Simulation summary

crystal & symmetry & functional & result & expt. \\
\hline
BaS3 & P-421m & DFT-r2SCAN & cell volume per atom 25.2 Å^3/atom & BaS3 (P21212): volume = 24.16 Å³/atom (diffraction) \\
O7 W4 & Fd-3m, no. 227 & r2SCAN+U & cell volume per atom 11.0 Å^3/atom & - \\
C49 hafnium disilicide & Cmcm, no. 63 & DFT-r2SCAN & ΔH_f -0.56 eV atom⁻¹ & - \\
ordered Ba3V2Se0.5S7.5 & R3c, no. 161 & a learned potential, harmonic, on a structure that the potential relaxed and DFT didn't & lowest Γ-point optical phonon frequency from a machine-learned potential (negative if imaginary) 23 1/cm; ω_max(Γ) (MLIP, no LO-TO splitting) 503 1/cm; minimum phonon frequency over cell-doubling q-points with a machine-learned interatomic potential (negative values denote imaginary frequencies) 21 1/cm; wavenumber of the largest imaginary mode from a machine-learned force field (written as negative, 0 if absent) 0 1/cm; upper limit of the phonon spectrum predicted by an ML potential 507 1/cm; ⟨ω_ph⟩ (ML potential) 197 1/cm & - \\